Simulation summary

Calculations on ordered Hg₀.₅Mg₀.₅O (space group R3m, no. 160) with PBEsol yield a volume per atom of 14 Å3/atom.
Calculations on TiLi₃ (space group Pm3̄m, no. 221) with PBEsol yield a volume per atom of 18 Å3/atom.
Calculations on CaCu₂Ge₂ (space group I4/mmm, no. 139) with PBEsol yield a volume per atom of 17 Å3/atom.
As measured, Sc (P63/mmc) has a volume of 24.97 Å³/atom (diffraction). With MACE-MPA-0 (machine-learned potential), we obtain for hcp Sc (space group P6₃/mmc, no. 194) a volume per atom of 24 Å3/atom.
Experimentally, BaSe (Fm-3m) has a volume of 35.94 Å³/atom (diffraction). Calculations on rock-salt BaSe with PET-MAD-S 1.6+D3(BJ) (machine-learned potential) yield a volume per atom of 36 Å3/atom.
In experiments on Na (P63/mmc), the volume is 37.81 Å³/atom (5 K, diffraction). Calculations on hcp Na with PBE yield a volume per atom of 37 Å3/atom.
Calculations on CoAg (space group R3̄m, no. 166) with EAM (force field) yield a volume per atom of 14 Å3/atom.
Calculations on AlC₂N (space group Pmm2, no. 25) with PBEsol yield a volume per atom of 8 Å3/atom.
Calculations on Co₃NiSi₈ (space group R3̄m, no. 166) (-3% [11̄00] uniaxial strain) with GFN1-xTB (tight binding) yield a volume per atom of 14 Å3/atom.
Calculations on 2H-Si₀.₅Ge₀.₅ (+1% [11̄00] uniaxial strain) with PBE yield a volume per atom of 22 Å3/atom.
Calculations on Pb₆S₃SeTe₂ (space group P2/m, no. 10) ((001)-plane biaxial strain: +3%) with PBE yield a volume per atom of 31 Å3/atom.
Measurements on Cr (Im-3m) find a volume of 11.99 Å³/atom (diffraction). With CHGNet 0.3.0 (machine-learned potential), we obtain for bcc Cr a volume per atom of 12 Å3/atom.
Calculations on SnMoO₄ (space group Cmmm, no. 65) ((001)-plane biaxial strain: +1.5%) with MACE-MPA-0 (machine-learned potential) yield a volume per atom of 13 Å3/atom.
Experiment gives unstrained SrSi6N8 (Imm2) a volume of 11.64 Å³/atom (diffraction). Calculations on SrSi₆N₈ (space group Imm2, no. 44) (-3% [001] uniaxial strain) with r²SCAN yield a volume per atom of 12 Å3/atom.
Experiment gives unstrained InAs (F-43m) a volume of 27.79 Å³/atom (diffraction). With GFN1-xTB (tight binding), we obtain for zinc-blende InAs (space group F-43m) (+0.75% uniaxial strain along [111]) a volume per atom of 28 Å3/atom.
With PBE, we obtain for GaAlO₃ (space group R3̄, no. 148) (+2.4% [0001] uniaxial strain) a volume per atom of 10 Å3/atom.
Calculations on Mg₂TiSn₃O₁₀ (space group Cm, no. 8) with LDA yield a volume per atom of 12 Å3/atom.
Experimentally, ZrSiO4 (I41/amd) has a volume of 10.99 Å³/atom (diffraction). Calculations on ZrSiO₄ (space group P4̄2₁m, no. 113) with rigid-ion Morse (force field) yield a volume per atom of 11 Å3/atom.
Calculations on La₂AuCoSb₄ (space group P4̄m2, no. 115) with LDA yield a volume per atom of 24 Å3/atom.
With PBE, we obtain for KBiNb2O6 (space group P4/mmm) a volume per atom of 13 Å3/atom.
Calculations on GeSi2 (space group C2/c) (-3.6% biaxial strain in the (001) plane) with PET-OMAD-S (machine-learned potential) yield a volume per atom of 20 Å3/atom.
Calculations on Mn₃Zn₉Si (space group P6₃/mmc, no. 194) with PBE yield a volume per atom of 14 Å3/atom.
With PBEsol, we obtain for ordered ZnS₀.₅Se₀.₅ (space group P3m1, no. 156) a volume per atom of 21 Å3/atom.
With PBEsol, we obtain for MnVC₂ (space group P6̄m2, no. 187) (-1% [0001] uniaxial strain) a volume per atom of 8 Å3/atom.
Calculations on Na4AsBr (space group I4/mmm) with PET-OMAD-S (machine-learned potential) yield a volume per atom of 28 Å3/atom.
When Al2Pt (Fm-3m) is measured, the volume is 17.20 Å³/atom (diffraction). With PBEsol, we obtain for fluorite-type Al2Pt (space group Fm-3m) a volume per atom of 17 Å3/atom.
Calculations on MoV4N5 (space group R-3m) (at 8 GPa) with SevenNet-0 (machine-learned potential) (remark: doubtful: it relaxed to a cell whose proportions differ from the given one's by over 8%) yield a volume per atom of 9 Å3/atom.
Calculations on MoW₂N₃ (space group I4/mmm, no. 139) (under 6 GPa) with PBE yield a volume per atom of 10 Å3/atom.
Experimentally, Ti2O3 (R-3c) has a volume of 10.44 Å³/atom (diffraction). Calculations on Ti2O3 (space group R-3c) with r²SCAN yield a volume per atom of 10 Å3/atom.
With r2SCAN+rVV10, we obtain for RuNi₃Si₈ (space group C2/m, no. 12) a volume per atom of 13 Å3/atom.
Experiment gives Ba2MgB6O12 (R-3) at ambient pressure a volume of 11.57 Å³/atom (293 K, diffraction). With MACE-MPA-0 (machine-learned potential), we obtain for Ba₂MgB₆O₁₂ (space group R3̄, no. 148) (under 1.5 GPa) a volume per atom of 12 Å3/atom.
As measured, TiSe2 (P-3m1) at ambient pressure has a volume of 21.80 Å³/atom (diffraction). Calculations on TiSe₂ (space group Pa3̄, no. 205) (under 2 GPa) with PBE+D3(BJ) yield a volume per atom of 20 Å3/atom.